Calculated properties

Formula & Space group & Method & Result & experimental value \\
\hline
TlIF6 & R-3m & r2SCAN meta-GGA & per-atom electron population of the occupied F(2p) states 5.5; fluorine 2p band centre (filled states only, valence band top at zero) -3.81 eV & - \\
VCuGe2 & P4/nmm & r2SCAN meta-GGA & Fermi-level density of states 0.30 per eV per atom & - \\
YZrZn17 & R3m, rhombohedral & r2SCAN meta-GGA & imaginary part of the interband dielectric function at 0.5 eV 65; imaginary part of the interband dielectric function at 0.75 eV 59; imaginary part of the interband dielectric function at 1 eV 42; imaginary part of the interband dielectric function at 1.25 eV 31; imaginary part of the interband dielectric function at 1.5 eV 27; imaginary part of the interband dielectric function at 2 eV 28 & - \\
Gd3InO6 & Cmc2_1, orthorhombic & r2SCAN meta-GGA & rigidity modulus 57.4 GPa; Young's modulus E 151 GPa; Poisson ratio (ν) 0.31; density ρ 7.87 g/cm^3; B 134 GPa; A^U 0.56 & - \\
Cs4Zn2PbGe & Amm2, orthorhombic & r2SCAN meta-GGA & hole effective mass along the b axis 0.68 m0; effective hole mass parallel to a 1.2 m0; hole effective mass along c 3.3 m0 & - \\
Sr4Zn2GaSi5 & P-6m2, hexagonal & r2SCAN meta-GGA & cell volume per atom 23.7 A^3/atom & - \\
RbCoTc2O8 & P-3, trigonal & r2SCAN+U & volume magnetization μ0M 0.12 T; spin polarisation P(EF) -100 % & - \\
HfMo2 & P6_3/mmc, hexagonal & r2SCAN meta-GGA & formation energy from the elements -0.16 eV atom⁻¹ & HfMo2 (Fd-3m): formation enthalpy = -19.2 kJ/mol (powder, high-temperature direct synthesis calorimetry) \\
Y2ZrTe4 & C2/m, monoclinic & r2SCAN+rVV10 & real part of the relative permittivity at 633 nm 7.3; imaginary part of the dielectric function at 633 nm 8.0 & - \\
Au7Ga & Fm-3m, cubic & r2SCAN meta-GGA & real part of the relative permittivity at 633 nm -12; imaginary part of the dielectric function at 633 nm 11 & - \\
Cs3Au2F & Cmcm & HSE06 hybrid DFT & calculated band-gap energy 2.56 eV & - \\
Sr2NiZn2 & C2/m, monoclinic & r2SCAN meta-GGA & lightness (L*) 82; colour parameter a* 0.00; CIE 1976 b* coordinate 0.00; chroma (C*ab) 0.00 & - \\
AmI2 & P2_1/c, monoclinic & r2SCAN+rVV10 & electron effective mass at 20° from [10−1] 0.40 m0; electron effective mass at 17° from [101] 0.87 m0; effective mass of electrons along the crystallographic b axis 3.5 m0 & - \\
ZnMnO2 & Pna21 & r2SCAN+U & electric field gradient (EFG) Vzz at zinc nuclei 0.47 ×10²¹ V/m²; ηQ(Zn) 0.07; magnitude of e²qQ/h at the Zn site 1.37 MHz; highest ν_NQR(Zn) 0.411 MHz; electric field gradient (EFG) Vzz at manganese nuclei -0.53 ×10²¹ V/m²; ηQ(Mn) 0.85 & - \\
Sr2MgAg3 & Cm & r2SCAN meta-GGA & absorption cross section per unit volume of a small sphere in water from 400 to 700 nm 31 μm²/μm³; absorption cross section per unit volume of a small sphere in water from 700 to 1350 nm 5.6 μm²/μm³ & - \\
Sn2VCl6 & P21/c & r2SCAN+U+rVV10 shifted to the HSE06 gap & long-wavelength refractive index 2.05; ε∞ 4.20; real part of the complex refractive index at 589 nm 2.13; double refraction at long wavelengths 0.030; Δn(589 nm) 0.043; reciprocal dispersive power 17 & - \\
Na2TiWO6 & P4mm, tetragonal & r2SCAN meta-GGA & DOS effective mass md* of the conduction band 1.4 m0; 300 K effective density of conduction-band states NC 4e+19 per cm³; energy separation between the two lowest conduction bands 0.80 eV; effective mass of a hole (m*h) 1.7 m0; effective hole mass for density of states calculations 4.4 m0; valence-band effective DOS at room temperature 2.3e+20 per cm³ & - \\
ordered Cs2.5Li0.5Bi & P6_3/mmc, hexagonal & r2SCAN+rVV10 & calculated smallest direct gap 0.63 eV; calculated fundamental gap including spin–orbit effects 0.00 eV & - \\
MgNi2IrO6 & R3, rhombohedral & r2SCAN+U & volume magnetization μ0M 0.11 T & - \\
Fe2PaTiO6 & P1, triclinic & HSE06 hybrid DFT & calculated smallest direct gap 2.17 eV; calculated fundamental gap including spin–orbit effects 2.08 eV & - \\
FeNiCu2 & P4mm, tetragonal & r2SCAN meta-GGA & bulk modulus K 174 GPa & - \\
orthorhombic MoTe2 & - & r2SCAN+rVV10 & ρλ along the worst axis 138 ×10⁻¹⁶ Ω m² & - \\
RhPt3Al2 & Pmc2_1, orthorhombic & r2SCAN meta-GGA & per-atom electron population of the occupied Rh(4d) states 8.4; Rh 4d-band center vs. EF (occupied states) -2.43 eV; per-atom electron population of the occupied Pt(5d) states 9.0; Pt 5d-band center vs. EF (occupied states) -3.73 eV; per-atom electron population of the occupied Al(3p) states 2.1; Al 3p-band center vs. EF (occupied states) -4.63 eV & - \\
InGa2PaBr8 & P2/m, monoclinic & r2SCAN+rVV10 shifted to the HSE06 gap & long-wavelength refractive index 2.15; ε∞ 4.64; real part of the complex refractive index at 589 nm 2.76; double refraction at long wavelengths 0.128; Δn(589 nm) 0.661; direct-transition absorption onset at α = 1 × 10⁴ cm⁻¹ 1.91 eV & - \\